Simulation summary

HSE06 gives intermetallic Sc$_4$PtNi$_2$Ga [No. 166] a V/N of 17.1 Å3/atom. r2SCAN+rVV10 gives HgCN$_2$ [No. 14] a directionally averaged hole effective mass (harmonic mean) of 1.088 mₑ. PBEsol gives ordered FeAl$_{1.5}$Ga$_{0.5}$ [No. 227] an E$_{form}$ of -0.28 eV per atom. r2SCAN gives ordered AsSbSe$_{1.5}$Te$_{1.5}$ [No. 6] a D(E) averaged from about 0.2 eV below to about 0.2 eV above E$_F$ of 0.119 states/eV per atom. optB88-vdW predicts that PtNi$_3$Si$_4$ (platinum nickel silicide) [No. 36] ([100], [010] shear strain component = +0.75%) has a D(E) averaged from about 0.4 eV below to about 0.4 eV above E$_F$ of 0.294 states/eV per atom. HSE06+D3(BJ) gives Pt$_3$VSe$_6$Te$_2$ [No. 156] (-2% uniaxial strain parallel to [11$\bar{2}$0]) a net magnetization of 0.15 μB per atom. PBEsol gives CeRhIn [P-62m] (+0.75% biaxial strain in the (0001) plane) a D(E) averaged from about 0.2 eV below to about 0.2 eV above E$_F$ of 1.555 states/eV per atom, a strain energy of 0.366 meV per atom and a mean in-plane stress (negative in compression) of 0.697 GPa. HSE06 gives RuGe$_2$ (ruthenium germanide) [No. 140] a D(E) averaged from about 0.4 eV below to about 0.4 eV above E$_F$ of 0.377 states/eV per atom, a shear modulus (VRH average) of 86.17 GPa, a VRH Young's modulus of 222.9 GPa, a C11 of 307.7 GPa, a C12 of 125.6 GPa and a C13 of 106.0 GPa. QSGW gives Pb$_2$SnTiO$_6$ (lead tin titanium oxide) [No. 123] a lowest photon energy hν with α ≥ 10 μm⁻¹ of 4.958 eV, a power reflection coefficient at 589 nm of 16.62 %, a refractive index at a wavelength of 589 nm of 2.377, a k at 589 nm of 0.000, a refractive index at a wavelength of 193 nm of 2.690 and a k at 193 nm of 1.228. RPA@r2SCAN predicts that AuCoS$_2$ (gold cobalt sulfide) [No. 13] (remark: doubtful: it includes the strain energy of another functional's geometry) has an E$_{form}$ of -0.35 eV per atom. r2SCAN gives intermetallic BaAu$_2$AlSn [No. 129] a D(E) averaged from about 0.2 eV below to about 0.2 eV above E$_F$ of 0.506 states/eV per atom. PBEsol+SOC predicts that WP2 [Cmc21] has a D(E) averaged from about 0.2 eV below to about 0.2 eV above E$_F$ of 0.186 states/eV per atom. r2SCAN+rVV10 predicts that intermetallic VCo$_3$ [No. 194] ((10$\bar{1}$0) plane strained biaxially by -3%) has a D(E) averaged from about 0.4 eV below to about 0.4 eV above E$_F$ of 0.774 states/eV per atom, a strain energy of 37.07 meV per atom and a mean in-plane stress (negative in compression) of -19.94 GPa. PBEsol predicts that ScPb$_2$TaO$_6$ (scandium lead tantalum oxide) [No. 123] has an E$_{form}$ of -2.37 eV per atom. r2SCAN predicts that HNiOF [No. 160] (parallel spin configuration) has a V/N of 9.6 Å3/atom. PBEsol gives Ca$_3$Au$_2$Zn$_2$Sb$_4$ (calcium gold zinc antimonide) [No. 164] a V/N of 24.9 Å3/atom. PBEsol+SOC predicts that intermetallic CdZr$_2$Mo [No. 123] has a D(E) averaged from about 0.2 eV below to about 0.2 eV above E$_F$ of 0.873 states/eV per atom. HSE06 predicts that intermetallic V$_2$Mo$_3$ [No. 166] has a V/N of 14.4 Å3/atom. r2SCAN+D3(BJ) predicts that fluorite-type SnO$_2$ [No. 225] has a volumetric mass density of 7.706 g/cm³, an average distance from each atom to its closest neighbor of 2.193 Å, a unit-cell edge length a of 5.064 Å and an average of the 8 shortest interatomic distances from the Sn site of 2.193 Å. Experimentally, SnO2 (P42/mnm) has a density of 6.95 g/cm³ (298 K). r2SCAN gives In$_4$HgSb$_4$Te [No. 160] an E$_{form}$ of -0.24 eV per atom. r2SCAN gives RuB (ruthenium boride) [No. 71] a transverse wave speed c$_T$ in a polycrystalline solid of 4.174 km s⁻¹ and a Debye temperature (elastic) of 637.3 K. HSE06 predicts that intermetallic Mg$_5$Pd$_4$Co [No. 123] has a D(E) averaged from about 0.2 eV below to about 0.2 eV above E$_F$ of 0.232 states/eV per atom. r2SCAN predicts that ordered Pt$_2$AgIn$_{0.5}$Ga$_{0.5}$ [No. 123] ((001) plane strained biaxially by +2%) has a D(E) averaged from about 0.4 eV below to about 0.4 eV above E$_F$ of 0.274 states/eV per atom, a strain energy of 6.351 meV per atom and a mean in-plane stress (negative in compression) of 3.160 GPa. MS2 gives MnSnS$_4$ (manganese tin sulfide) [No. 10] (FM state) a computed band gap of 0.00 eV. GAM predicts that HgGaSe$_2$ (mercury gallium selenide) [No. 140] (P = 2 GPa) has a V/N of 26.6 Å3/atom. HSE06 gives ordered SrTa$_{0.5}$Nb$_{0.5}$NO$_2$ [No. 103] (P = 5 GPa) a computed band gap of 2.58 eV. HISS predicts that UCu2Si2 [I4/mmm] (remark: doubtful: the run may have ended in a false, metastable or unconverged electronic or spin state) has a net magnetization of 0.07 μB per atom. Experiment gives it a saturation moment per atom of 0.31 μB (single crystal, 4.2 K, magnetisation). revTPSS predicts that LaCoC$_2$ (lanthanum cobalt carbide) [No. 129] has a D(E) averaged from about 0.2 eV below to about 0.2 eV above E$_F$ of 0.280 states/eV per atom. HSE06 gives YScO$_4$ (yttrium scandium oxide) [No. 8] ((001) plane strained biaxially by +0.5%) a computed minimum direct band gap of 5.588 eV, a directionally averaged hole effective mass (harmonic mean) of 1.789 mₑ, a strain energy of 0.344 meV per atom and a mean in-plane stress (negative in compression) of 1.374 GPa. LDA gives Nb2CoIrSi2 [P-4m2] (remark: doubtful: it includes the strain energy of another functional's geometry) an E$_{form}$ of -0.71 eV per atom. AM05 predicts that La2Pt4InSn3 [P-4m2] (remark: doubtful) has a D(E) averaged from about 0.2 eV below to about 0.2 eV above E$_F$ of 0.544 states/eV per atom. PET-OMat-S (machine-learned potential) predicts that intermetallic FeGa$_3$ [No. 136] ([100], [001] shear strain component = +4.5%) has a strain energy of 8.205 meV per atom and a τ$_{shear}$ of 3.626 GPa.